Calculated properties

compound & space group & case & functional & remark & result & measured \\
\hline
KYHg2Cl8 & Cm & - & DFT (PBEsol) & - & average distance from the Hg site to its first coordination shell 2.778 angstrom & - \\
BaCu2As2 & C2/m & - & RPBE & - & calculated band gap 0.00 eV & - \\
Sn3Si2GeO12 & P2 & under 2.5 GPa & PET-OMat-S (machine-learned potential) & - & V/N 13.9 Å³/atom & - \\
Sc2TaNbO8 & P2 & shear strain of +6.75% between the [010] and [100] directions & optB88-vdW & - & strain energy per atom 11.97 meV atom⁻¹; stress in shear 4.795 GPa & - \\
HfGeSi4N8 & I-4 & - & GFN1-xTB (tight binding) & - & V/N 11.3 Å³/atom & - \\
PtNiGeSi & Pmn21 & -1.6% uniaxial strain along [001] & DFT (PBEsol) & - & V/N 14.0 Å³/atom & - \\
Pb3CdTe4 & Imma & under biaxial strain of -2.4% in the (100) plane & DFT (LDA) & - & strain energy per atom 17.18 meV atom⁻¹; direction-averaged in-plane stress σ_ip (positive for tension) -4.010 GPa & - \\
TiSn3S7Te & R3m & +1.5% biaxial strain in the (0001) plane & DFT (PBE) & - & strain perpendicular to the (0001) plane -0.906 % & - \\
strontiofluorite (SrF2) & - & under biaxial strain of +0.8% in the (110) plane & DFT (PBEsol) & - & calculated E_g^dir 6.881 eV & - \\
Sb4S3Te3 & R3m & - & MACE-MPA-0+D3(BJ) (machine-learned potential) & - & V/N 27.5 Å³/atom & - \\
Cs4V2S5 & Cm & - & PET-OMat-S (machine-learned potential) & - & V/N 43.6 Å³/atom & - \\
zinc-blende CoN & - & uniaxial strain ε = -1.2% along [111] & DFT (r2SCAN) & - & density of states N(E) averaged over approximately E_F ± 0.2 eV 0.717 states/eV per atom; avg. Fermi velocity v_F 5.015 10⁵ m/s; strain energy per atom 0.722 meV atom⁻¹; stress along the uniaxial loading direction (positive for tension) -2.135 GPa & - \\
MoTe2 & - & 2D sheet, in-plane strain: +1.2%, biaxial & hybrid DFT (HSE06) & - & calculated E_g^dir 1.411 eV & - \\
InGaAl2O6 & R3 & under biaxial strain of -1.2% in the (0001) plane & DFT (PBEsol) & - & unit-cell edge length a 4.960 angstrom; unit cell dimension c 13.45 angstrom; D_calc 5.814 g/cm3; nearest-neighbor distance averaged over all atoms 1.898 angstrom; shortest bond length from Al to its first coordination sphere 1.862 angstrom; largest Al–ligand distance in the first coordination shell 1.977 angstrom & - \\
Pb3S2Se & Immm & uniaxial strain ε = +1.5% along [100] & optB88-vdW & - & softest optical mode frequency at q = 0 (negative if unstable) -34.00 cm^-1 & - \\
Sn3GeO4 & C2/m & - & GLLB-SC & - & m_e* 0.45 m_0 & - \\
ordered W0.5Mo0.5S2 & - & 2D sheet, in-plane strain: +0.5%, biaxial & DFT (PBE) & without LO-TO splitting & highest-frequency Γ mode without LO–TO splitting 445 cm^-1 & - \\
CsW2P2 & I4/mmm & - & DFT (PBE) & doubtful: it includes the strain energy of another functional's geometry & formation energy per atom -0.25 eV atom⁻¹ & - \\
L12 ScIn3 & - & - & PET-OMat-S (machine-learned potential) & - & polycrystalline shear modulus in the Voigt-Reuss-Hill approximation 17.71 GPa; E_VRH 47.88 GPa; C11 73.12 GPa; C12 44.29 GPa; C44 20.32 GPa; Poisson's ratio from the Hill-averaged bulk and shear moduli 0.352 & - \\
CaCd3Zn2S6 & P3m1 & - & PET-MAD-S 1.6 (machine-learned potential) & - & formation energy per atom -1.06 eV atom⁻¹ & - \\
PtSSe & - & 2D sheet & HSE06@PBE & - & calculated E_g^dir 2.408 eV & - \\
ZnGeO2 & C2/m & - & PBE0@PBE & - & calculated band gap 3.17 eV & - \\
Ti3SiO8 & P2/m & - & HSE03 & - & calculated band gap 2.75 eV & - \\
orthorhombic tridymite (SiO2) & C2221 & uniaxial strain ε = +0.8% along [100] & hybrid DFT (HSE06) & - & calculated E_g^dir 7.320 eV & unstrained SiO2 (P42/mnm): optical gap 8.75 eV (single crystal, 290 K, optical absorption threshold) \\